Simulation summary

| Compound | Symmetry | Case | Theory | Remark | Result | lab value |
|---|---|---|---|---|---|---|
| GeSi<sub>2</sub> | P3m1 | -2.4% [0001] uniaxial strain | HSEsol | - | computed lowest direct band-gap energy E<sub>dir</sub> 1.517 eV | - |
| IBr | Cmcm | - | HSE06+D3 | - | computed lowest direct band-gap energy E<sub>dir</sub> 2.663 eV | - |
| CuAl<sub>3</sub>As<sub>2</sub>Se<sub>2</sub> | P-4m2 | - | HISS | - | computed lowest direct band-gap energy E<sub>dir</sub> 2.394 eV | - |
| InGa5AlP7 | R3m | - | HSE06 | - | computed lowest direct band-gap energy E<sub>dir</sub> 2.104 eV | - |
| Cu<sub>2</sub>GeSSe<sub>2</sub> | Cmc2<sub>1</sub> | under biaxial strain of +2.4% in the (010) plane, other dimensions fixed | LDA | doubtful: the gap is so narrow that the bands may be crossed or inverted | computed lowest direct band-gap energy E<sub>dir</sub> 0.026 eV | - |
| CaAg<sub>2</sub>Te<sub>2</sub> | P-3m1 | cell parameters taken from SrAg<sub>2</sub>Te<sub>2</sub> | LDA | - | computed lowest direct band-gap energy E<sub>dir</sub> 0.590 eV | - |
| Na<sub>3</sub>Sr<sub>3</sub>AsSb<sub>2</sub> | P-62m | at p = 6 GPa | HSE06 | - | computed lowest direct band-gap energy E<sub>dir</sub> 1.661 eV | - |
| Cs2AuCl | R-3m | - | HSE06 | - | computed lowest direct band-gap energy E<sub>dir</sub> 3.747 eV | - |
| r-BN | R3m | +3% strain along [11-20], no Poisson relaxation | r²SCAN+rVV10 | - | computed lowest direct band-gap energy E<sub>dir</sub> 5.255 eV | BN (hexagonal (h-BN), P63/mmc): smallest direct gap 6.4 eV (film, 300 K, photocurrent spectroscopy) |
| Ba<sub>2</sub>ScAgO<sub>4</sub> | P4/mmm | - | HSE06 | - | computed lowest direct band-gap energy E<sub>dir</sub> 3.364 eV | - |
| Na2LaBiTeS3 | Pm | +1% uniaxial strain along [001] | r²SCAN0 | - | computed lowest direct band-gap energy E<sub>dir</sub> 3.528 eV | - |
| AsCl<sub>2</sub>Br | P1 | - | M05 | - | computed lowest direct band-gap energy E<sub>dir</sub> 4.893 eV | - |
| LiInTe<sub>2</sub> | P-3m1 | at p = 2 GPa | MGGAC | - | computed lowest direct band-gap energy E<sub>dir</sub> 1.764 eV | LiInTe2 (chalcopyrite, I-42d) at ambient pressure: band gap 1.46 eV |
| B<sub>2</sub>NP | Pmn2<sub>1</sub> | -0.75% [010] uniaxial strain | HLE17 | - | computed lowest direct band-gap energy E<sub>dir</sub> 1.788 eV | - |
| SrCaBr<sub>4</sub> | Cmmm | - | GW (G₀W₀@r²SCAN) | - | computed lowest direct band-gap energy E<sub>dir</sub> 7.357 eV | - |
| Hf<sub>2</sub>TiGeC<sub>4</sub> | P3m1 | - | HSE06 | - | computed lowest direct band-gap energy E<sub>dir</sub> 1.875 eV; directional harmonic mean hole mass ⟨1/m<sub>h</sub>*⟩⁻¹ 1.242 m₀ | - |